Computed values

| Crystal | Space group | Case | Functional | Remark | Result | measured |
|---|---|---|---|---|---|---|
| PdCu4 | P42/m | (001) surface | GGA-PBE | - | surface energy γ 1.49 J m⁻² | - |
| B-type NiSi$_{2}$ contact to 2.4 × 10²⁰ cm⁻³ doped Si | - | - | PBEsol interface lineup with HSE06 bulk band edges including spin-orbit coupling | - | n-type barrier height φ$_{Bn}$ 0.754 eV | - |
| orthorhombic GeS | Pnma | (100) surface | r2SCAN+rVV10 | - | ionisation potential (IP) with the slab's exchange-correlation functional 5.00 eV; electron affinity χ at the slab's level of theory 3.77 eV | GeS (Pnma): electron affinity = 4.11 eV (photoemission ionisation energy minus band gap); GeS (orthorhombic (GeS-type, Pnma)): ionisation energy = 5.7 eV (photoemission) |
| DyNiC$_{2}$ | Amm2 | - | r²SCAN | 4f levels left out | calculated band gap 0.00 eV | - |
| CsPt2Ge2 | Fmmm | - | GGA-PBE | - | magnetic moment per atom 0.00 μ_B/atom | - |
| LuNi$_{3}$Ru$_{3}$P$_{4}$ | Pm | - | GGA-PBEsol | - | magnetic moment per atom 0.00 μ_B/atom | - |
| LaHTe | P6$_{3}$/mmc | - | r2SCAN+rVV10 | - | volume per atom 22.7 Å3/atom | - |
| Ba$_{2}$ScAuSi$_{2}$ | P-4m2 | - | r2SCAN+rVV10 | - | volume per atom 26.8 Å3/atom | - |